DFT results

We ran DFT-PBEsol on a substitutional sulfur impurity at the nitrogen site (S_N) (site 4 of 8) in ordered Sn0.5Ge0.5Si2N4 [Pm] (4.17% S) and found that its mean distance from the doped site to its 3 nearest neighbours is 2.262 Å and its change in volume per atom is 1.831 %. When the Ga3PAs2 (010) surface [Imm2] (6.0 Å film) is calculated with DFT-r2SCAN, the electron affinity is 4.76 eV. We ran DFT-HSE06 on the baddeleyite-type TiO2 (001) surface [P21/c] (4.9 Å film) and found that its ionization potential is 8.48 eV. In experiments on TiO2 (P42/mnm), the ionisation energy is 7.57 eV (single crystal, (001) face, UPS work function plus XPS valence-band edge). When a neutral scandium vacancy (V_Sc) in ordered YSc0.5Al0.5N2 [R-3m] (32-atom cell) is calculated with DFT (LDA) (remark: doubtful: the moment doesn't fit the electron count, so bands are partly filled on this k-mesh), the net spin moment of the cell is 1.399 μB and the largest spin moment on one atom is 0.167 μB. We ran vdW-DF-cx on a neutral molybdenum vacancy (V_Mo) in NbMoS2Se2 [P-6m2] (24-atom cell, from the pure elements) (remark: doubtful: it includes the strain energy of another functional's geometry) and found that its formation energy is 6.54 eV. We ran DFT (LDA) on Na2TaVO6 [R3] (remark: doubtful) and found that its hole mass (harmonic mean over directions) is 2.644 m_e. We ran DFT-PBE on a two-dimensional (2D) nanosheet of Bi2PbSe4 [R-3m] (2 layers) and found that its calculated band gap is 0.50 eV. As measured, bulk Bi2PbSe4 (R-3m) has a band gap of 0.32 eV. When a two-dimensional (2D) nanosheet of C [Fmmm] (2 layers) is calculated with rev-vdW-DF2, the cleavage energy is 0.39 J/m2. When a neutral tellurium vacancy (V_Te) (site 1 of 3) in NbSeTe [Cm] (27-atom cell) is calculated with PBE+D3(BJ), the density of states within about 0.4 eV of the Fermi level is 0.474 states/eV per atom. We ran SevenNet-l3i5 (machine-learned potential) on LiBGeO4 [I-4] and found that its volume is 10.4 Å³/atom. Experimentally, LiBGeO4 (I-4) has a volume of 9.99 Å³/atom (diffraction). When Ta2HfSr3O9 [Cmmm] is calculated with MACE-MPA-0 (machine-learned potential), the shear modulus (Hill average) is 73.79 GPa, the Young's modulus (Hill average) is 193.1 GPa, the highest zone-centre vibration of the computed cell is 634.9 cm⁻¹, the Poisson's ratio (Hill average) is 0.308, the longitudinal speed of sound in a polycrystal is 5.887 km/s and the transverse speed of sound in a polycrystal is 3.100 km/s. When a neutral aluminum vacancy (V_Al) (site 6 of 9) in Al12As9SbP2 [Pm] (24-atom cell) is calculated with DFT-PBEsol (remark: doubtful), the net spin moment of the cell is 0.000 μB and the largest spin moment on one atom is 0.000 μB. We ran optB88-vdW on a substitutional lead impurity at the silver site (Pb_Ag) (11-fold site) in SnCuAg2 [P21/m] (under -1.2% of biaxial strain in the (001) plane (on the ordered crystal's own axes), 12.5% Pb) and found that its density of states within about 0.4 eV of the Fermi level is 0.302 states/eV per atom. When YIn2N3 [Cmcm] is calculated with DFT-r2SCAN, the electron effective mass is 0.24 m_e. We ran SevenNet-0 (machine-learned potential) on a neutral nickel vacancy (V_Ni) (site 2 of 5) in Ni7Co2Mn3 [P2/m] (24-atom cell, from the pure elements) and found that its formation energy is 1.13 eV. When the ordered TaW0.5Mo0.5N2 (010) surface [Cm] (7.6 Å film) is calculated with DFT-r2SCAN, the density of states within about 0.2 eV of the Fermi level is 0.385 states/eV per atom.